First-principles data

Task: estimate the PBE+D3(BJ) result for a two-dimensional structure of TiSnS₄ (space group C2/m) (3 layers).
Answer: cleavage energy 0.4 J/m2

Q: What does PBE+D3(BJ) give for Bi_Sn (next to 1 Ge and 3 Si) in Sn₂GeSi (space group R3m) (1 in 14) (remark: doubtful: it includes the strain energy of another functional's geometry)?
A: The substitution energy is 0.7 eV.

Q: What does LDA give for a neutral Zn vacancy (site 1 of 2) in HgZn2S3 (space group P63mc) (36-atom cell, from the pure elements) (remark: doubtful: it includes the strain energy of another functional's geometry)?
A: The defect formation energy is 4.0 eV.

Q: What does PBE give for P_S (site 4 of 4) in CdZn₂S₃ (space group R3) (1 in 12)?
A: The lattice constant a is 6.871 Å, the lattice constant c is 19.49 Å, the mean distance from the doped site to its 4 nearest neighbours is 2.392 Å and the change in volume per atom is 0.169 %.

Task: estimate the HSE06 result for a neutral La vacancy (site 3 of 3) in La3LuO6 (space group Cm) (30-atom cell).
Answer: calculated widest gap near the Fermi level 4.065 eV, calculated gap between filled and empty levels 0.894 eV, net spin moment of the cell 3 μB and largest spin moment on one atom 0.482 μB

Q: What does PBE give for SrIn₂P₂ (space group P6₃/mmc)?
A: The calculated band gap is 0.2 eV.

Q: What does HSE06@PBE give for the (010) surface plane of MgZnO₂ (space group Pmc2₁) (16.8 Å film)?
A: The calculated smallest direct gap is 3.451 eV.
Experimentally, MgZnO2 (alloy, P63mc) has a band gap of 4.5 eV (film).

Q: What does MACE-MPA-0 (machine-learned potential) give for Pt3NiSi4 (space group Pm)?
A: The bulk modulus is 179 GPa.

Q: What does WC give for the (010) surface plane of MoMn (space group Cmmm) (12.7 Å film) (remark: doubtful)?
A: The work function is 4.3 eV.

Q: What does optB88-vdW give for the (010) surface plane of Lu₂In₃N₅ (space group Immm) (9.5 Å film) (remark: doubtful: it includes the strain energy of another functional's geometry)?
A: The surface energy is 1.1 J/m2.

Q: What does PBEsol give for W₂MoO₉ (space group Cmmm)?
A: The lattice constant a is 7.407 Å, the lattice constant b is 12.80 Å, the lattice constant c is 3.803 Å, the density is 5.598 g/cm³, the mean distance to the nearest neighbour is 1.901 Å and the mean distance from W to its 6 nearest neighbours is 1.905 Å.

Q: What does PBEsol give for ScInSiGeO₇ (space group P1)?
A: The lattice constant a is 4.829 Å, the lattice constant b is 5.437 Å and the lattice constant c is 5.442 Å.

Task: estimate the HSE06 result for the (112̄0) surface plane of MgAl₂N₂ (space group R3̄m) (4.5 Å film).
Answer: calculated band gap 0.9 eV

Task: estimate the PBEsol result for the (010) surface plane of SnSi₂ (space group Imm2) (6.2 Å film, hydrogen-capped).
Answer: ionization energy 4.8 eV

Q: What does PBE give for a neutral Nb-on-V antisite in Nb2V2CN3 (space group Imm2) (32-atom cell) (remark: doubtful)?
A: The density of states within about 0.4 eV of the Fermi level is 0.423 states/eV per atom.

Q: What does PET-OMAD-S (machine-learned potential) give for Ga7As3PSb3 (space group P1)?
A: The energy of formation is -0.2 eV/atom.

Task: estimate the PBEsol result for the (110) surface plane of chalcopyrite zinc germanium diarsenide (8.1 Å film).
Answer: electron affinity 4.6 eV
Experimentally, ZnGeAs2 (chalcopyrite, I-42d) has an electron affinity of 4.2 eV.

Q: What does PBEsol give for the (112̄0) surface plane of Co₂NiSi₆ (space group P3̄m1) (7.5 Å film) (remark: doubtful: it includes the strain energy of another functional's geometry)?
A: The surface energy is 1.9 J/m2.

Task: estimate the PBEsol result for the (112̄0) surface plane of Ru₂Ni (space group P3̄m1) (6.6 Å film).
Answer: work function 4.6 eV

Q: What does PBE+D3(BJ) give for Ti₂WMoSe₄Te₃S (space group Pm)?
A: The density is 7.088 g/cm³, the mean distance to the nearest neighbour is 2.541 Å, the lattice constant a is 5.974 Å, the lattice constant b is 3.308 Å, the lattice constant c is 13.12 Å and the β of the conventional cell is 90.18 °.

Q: What does LDA give for Sb₆SeTe₈ (space group Cm) (remark: doubtful: it includes the strain energy of another functional's geometry)?
A: The energy of formation is -0.1 eV/atom.

Task: estimate the PBE result for V_Ge[0] (site 1 of 3) in Ge₃Si₅ (space group Pm) (32-atom cell, Ge-rich) (remark: doubtful).
Answer: defect formation energy 3.1 eV

Task: estimate the r²SCAN result for a (010) surface slab of PtGe (platinum monogermanide) (about 7 Å thick, with Pd for the outermost Pt).
Answer: work function 4.7 eV

Q: What does rVV10 give for a two-dimensional structure of HfZrS₃Te (space group Cm) (5 layers) (remark: doubtful)?
A: The work function is 5.1 eV.